CuAgCl2 (P-4m2) / PBEsol / lattice parameter a 3.801 angstrom / c-axis lattice parameter 5.976 angstrom / volumetric mass density 4.661 g/cc / mean nearest-neighbour (NN) spacing 2.358 angstrom / shortest Cl–X distance (X in the first shell) 2.294 angstrom / maximum first-shell Cl–neighbour separation r_max 2.552 angstrom
ordered Cd0.5Zn0.5Te (P3m1), ε = -3% along [11-20], all other strain components zero / PBE / CBM effective mass 0.07 m0
alpha-CsSnI3 (Pm-3m), +1.2% uniaxial strain along [111] / PBEsol / E_strain 0.234 meV/atom / σ (uniaxial, tension positive) 0.137 GPa
HfWTi2Si4 (Pm) / LAK (remark: doubtful: it includes the strain energy of another functional's geometry) / formation energy per atom -0.50 eV/atom
AgAl3 (I4/mmm) / PBE / electronic density of states near the Fermi level (within about 0.2 eV) 0.331 states/eV per atom / mean Fermi speed 13.41 10⁵ m/s
HfNbGe2 (R-3m) / PET-OMat-S (machine-learned potential) (remark: without LO-TO splitting) / top zone-centre optical mode 251 1/cm
LiAuS (Fddd) / PBE / lattice parameter a 9.022 angstrom / cell parameter along the b axis 9.146 angstrom / c-axis lattice parameter 11.32 angstrom / volumetric mass density 6.709 g/cc / mean nearest-neighbour (NN) spacing 2.410 angstrom [lab value: a = 8.925, b = 8.969, c = 11.206 Å (153 K, diffraction, on the paper's own axes)]
YCd2InO5 (P63/mmc) / PBEsol / volume 15.1 Å^3/atom